First-principles data

According to r²SCAN, Hg (mercury) [No. 191] (nonmagnetic calculation) has a volume per atom of 26 Å^3/atom. In experiments on Hg (P21/c), the volume is 45.13 Å³/atom (diffraction).
According to r²SCAN, RuZn$_2$H$_6$ [No. 148] has a volume per atom of 9 Å^3/atom.
According to r²SCAN, KCaSCl [No. 62] has a volume per atom of 29 Å^3/atom.
According to r2SCAN+rVV10, NaLiAl$_2$Te$_4$ [No. 121] has a volume per atom of 32 Å^3/atom.
According to r²SCAN, Pb2Si15O32 [P1] has a volume per atom of 16 Å^3/atom.
According to r²SCAN, Tl$_2$Ba$_3$O$_4$ [No. 166] has a volume per atom of 22 Å^3/atom.
At the PBEsol level, LaPd3Si [P4mm] shows a volume per atom of 18 Å^3/atom.
At the r²SCAN level, TaW2C3 [P63/mmc] shows a volume per atom of 11 Å^3/atom.
According to r²SCAN, Ba$_4$Y$_2$Cu$_5$FeO$_{14}$ [No. 65] has a volume per atom of 13 Å^3/atom.
At the r²SCAN level, MnGa$_{14}$SiAs$_{16}$ [No. 8] shows a volume per atom of 23 Å^3/atom.
At the r²SCAN level, BaCa$_2$Ru$_4$Si$_4$ [No. 107] shows a volume per atom of 21 Å^3/atom.
According to HSE06, MgScGaO$_4$ [No. 10] has a volume per atom of 11 Å^3/atom.